DFT results

Q: What does DFT-r2SCAN give for Cd4ZnS4Se in R3m?
A: The lowest optical phonon at the zone centre (negative if imaginary) is 28.62 cm⁻¹, the mean electronic relative permittivity is 5.689 and the long-wavelength refractive index (mean over directions) is 2.385.

Task: estimate the DFT-r2SCAN result for HgKCsSe2 in I-4m2.
Answer: volume 34.7 Å³/atom

Q: What does DFT-PBEsol give for Al2Se5 in I4/m?
A: The shear modulus (Hill average) is 23.94 GPa, the Young's modulus (Hill average) is 55.51 GPa, the elastic constant C11 is 59.23 GPa, the elastic constant C12 is -5.90 GPa and the elastic constant C13 is 14.10 GPa.

Task: estimate the DFT-PBEsol result for half-Heusler CoTiSb (+0.75% (001) biaxial strain) (remark: without LO-TO splitting).
Answer: highest zone-center phonon 262 cm-1
Experiment gives unstrained CoTiSb (half-Heusler, F-43m) a highest zone-centre phonon of 264 cm⁻¹ (300 K, Raman spectroscopy).

Task: estimate the HISS+SOC result for Al4RhTi in Cmmm.
Answer: density of states within about 0.2 eV of the Fermi level 0.271 states/eV per atom

Q: What does r2SCAN+D4 give for Fr2AgSbBr2Cl4 in I4/mmm?
A: The static dielectric constant is 11.7.

Task: estimate the DFT-r2SCAN result for Ba2HfO4 in Pbam.
Answer: lowest optical phonon at the zone centre (negative if imaginary) -31.12 cm⁻¹

Task: estimate the DFT-PBEsol result for AuAgY2Ca2Te6 in Amm2 (+2% (001) biaxial strain) (remark: without LO-TO splitting).
Answer: highest zone-center phonon 175 cm-1